With r2SCAN, we obtain for rubidium niobate (RbNbO₃) in C2/m a mean atomic volume of 16.7 Å3/atom. As measured, RbNbO3 (P-1) has a volume of 17.27 Å³/atom (diffraction).